monoclinic PdAu$_{2}$Sb$_{4}$ in C2/m, #12 by r2SCAN -> absolute value of the nuclear quadrupole coupling constant of gold 117 MHz, frequency of the uppermost Au NQR line 61.4 MHz
alpha-GeTe by vdW-DF3-opt2 -> G (polycrystalline average) 27.9 GPa, aggregate Young's modulus 66.8 GPa, isotropic Poisson ratio ν 0.199, second-order elastic constant C$_{11}$ 94.2 GPa, second-order elastic constant C$_{12}$ 17.5 GPa, second-order elastic constant C$_{13}$ 21.5 GPa [observed: shear modulus 20 GPa (resonant ultrasound spectroscopy at room temperature), Young's modulus 50.9 GPa (resonant ultrasound spectroscopy at room temperature), Poisson's ratio 0.27 (resonant ultrasound spectroscopy at room temperature)]
triclinic C$_{28}$H$_{26}$N$_{4}$S$_{4}$ in P-1, #2 by r2SCAN+rVV10 shifted to the HSE06 gap -> n at 589 nm 1.21
tetragonal MgCuAu2 in No. 123, recoil-free γ-ray resonance absorption by gold-197 by r2SCAN -> quadrupole splitting (QS) at the Au site -0.60 mm/s, main component V$_{zz}$ of the EFG tensor at Au -5.68 ×10²¹ V/m², η$_{Q}$(Au) 0.00
C15 ZrCo2 in Fd-3m by r2SCAN -> stiffness constant D in the magnon dispersion E = Dq² 196 meV Å², micromagnetic exchange stiffness 3.8 pJ/m
I41md NbAs(001) on Pm-3m LuMg(100) by r2SCAN+rVV10 (remark: the work of separation and contact potential missed their lab checks) -> work of separation per unit area 2.46 J m-2, Φ(NbAs) − Φ(LuMg) 1.25 eV
tetragonal Nb$_{2}$OsB$_{2}$ in P4/mnc, #128 by r2SCAN -> absolute value of the nuclear quadrupole coupling constant of osmium 76.8 MHz, frequency of the uppermost Os NQR line 38.4 MHz, η$_{Q}$(B) 0.14
rhombohedral Sr$_{2}$IrAl$_{2}$ in R-3m, #166 by r2SCAN -> main component V$_{zz}$ of the EFG tensor at Sr -1.12 ×10²¹ V/m², η$_{Q}$(Sr) 0.00, absolute value of the nuclear quadrupole coupling constant of strontium 8.26 MHz, frequency of the uppermost Sr NQR line 1.38 MHz, main component V$_{zz}$ of the EFG tensor at Ir 13.1 ×10²¹ V/m², η$_{Q}$(Ir) 0.00
trigonal RbKBiF$_{6}$ in P-31c, #163 by r2SCAN -> calculated E$_{gap}$ 0.63 eV
tetragonal BaPr$_{2}$Sc$_{2}$O$_{7}$ in P4$_{2}$/mnm, #136, substitutional magnesium on the scandium site, at the allowed chemical potentials that minimize its formation energy by r2SCAN with HSE06 band edges -> defect formation enthalpy with the Fermi energy at midgap -0.50 eV
rhombohedral Bi$_{2}$Te$_{3}$(0001)/cubic BeSe(110) heterointerface by r2SCAN+rVV10 with HSE06 band edges -> valence band offset E$_{v}$(Bi$_{2}$Te$_{3}$) − E$_{v}$(BeSe) 1.10 eV, conduction band offset E$_{c}$(Bi$_{2}$Te$_{3}$) − E$_{c}$(BeSe) -2.15 eV
cubic SrCoZn$_{3}$ in Pm-3m, #221 by r2SCAN (remark: The state that began with all its spins parallel has lost its moments, and lies 37 meV per spin above this order in r2SCAN, which is far less than parallel spins do in the model. So its spins don't follow the model, and none of these values can be relied on) -> mean spins by Hirshfeld partitioning (Co) 1.05 μB
hexagonal K$_{3}$MgIr$_{2}$O$_{9}$ in P6$_{3}$/mmc, #194 by r2SCAN -> N(E$_{F}$) including spin-orbit coupling 0.18 per eV per atom
RbHgPuTe3 in P21/m by r2SCAN+rVV10 -> absolute value of the nuclear quadrupole coupling constant of mercury 108 MHz, frequency of the uppermost Hg NQR line 61.5 MHz
cubic CaAu$_{4}$As in F-43m, #216, Mössbauer hyperfine parameters of 197Au by r2SCAN -> quadrupole splitting (QS) at the Au site -3.03 mm/s, main component V$_{zz}$ of the EFG tensor at Au -28.6 ×10²¹ V/m², η$_{Q}$(Au) 0.00
cubic NiO by r2SCAN -> Néel temperature T$_{N}$ 410 K, magnetic transition temperature from mean-field theory (MFT) 559 K, Weiss constant θ -467 K, width of the magnon spectrum 164 meV, highest magnon speed 57 km s⁻¹ [observed: Néel temperature 520 K (rock salt), Curie-Weiss temperature -1310 K, highest magnon energy 117 meV (roughly, at 78 K, by inelastic neutron scattering, on a crystal with four domains)]
Pt2Cu3Zn3 in Pmmm by r2SCAN -> main component V$_{zz}$ of the EFG tensor at Pt 6.39 ×10²¹ V/m², η$_{Q}$(Pt) 0.95
K2ZrSi3O9 in P63/m, Nb on Zr's site, in the growth that favours it most by r2SCAN with HSE06 band edges -> E$_{form}$ at the VBM (q = +1) -4.34 eV, E$_{form}$ at the VBM (q = 0) 0.16 eV, E$_{form}$ at the VBM (q = -1) 5.87 eV, E$_{form}$ at the VBM (q = -2) 12.84 eV
Sc2Ir3Si in R-3m, 193Ir Mössbauer spectrum by r2SCAN -> quadrupole splitting (QS) at the Ir site 4.59 mm/s, main component V$_{zz}$ of the EFG tensor at Ir 25.8 ×10²¹ V/m², η$_{Q}$(Ir) 0.99
AgBiF4 in P4/mmm, Zr on Bi's site, in the growth that favours it most by r2SCAN with HSE06 band edges (remark: further charges may be stable) -> defect formation enthalpy with the Fermi energy at midgap 1.03 eV
orthorhombic YIrGa$_{4}$ in Cmcm, #63, Mössbauer hyperfine parameters of 193Ir by r2SCAN -> quadrupole splitting (QS) at the Ir site 1.93 mm/s, main component V$_{zz}$ of the EFG tensor at Ir 12.2 ×10²¹ V/m², η$_{Q}$(Ir) 0.36
orthorhombic FeBON in Pmc2$_{1}$, #26 by r2SCAN -> main component V$_{zz}$ of the EFG tensor at Fe -5.96 ×10²¹ V/m², η$_{Q}$(Fe) 0.43, main component V$_{zz}$ of the EFG tensor at B -0.93 ×10²¹ V/m², η$_{Q}$(B) 0.71, absolute value of the nuclear quadrupole coupling constant of boron 0.910 MHz, frequency of the uppermost B NQR line 0.491 MHz
tetragonal V$_{2}$PtGa in P4/mmm, #123 by r2SCAN -> main component V$_{zz}$ of the EFG tensor at Pt -33.6 ×10²¹ V/m², η$_{Q}$(Pt) 0.00
trigonal BaPtIO$_{6}$ in P312, #149 by r2SCAN -> density-of-states mass of conduction electrons 7.2 m_0, electron effective density of states (Nc) at 300 K 4.8e+20 cm^-3, separation between the lowest conduction band and the next one of the same spin 0.60 eV, hole effective mass m$_{p}$* 22 m_0, density of states effective mass of holes 27 m_0, N$_{v}$ at 300 K 3.6e+21 cm^-3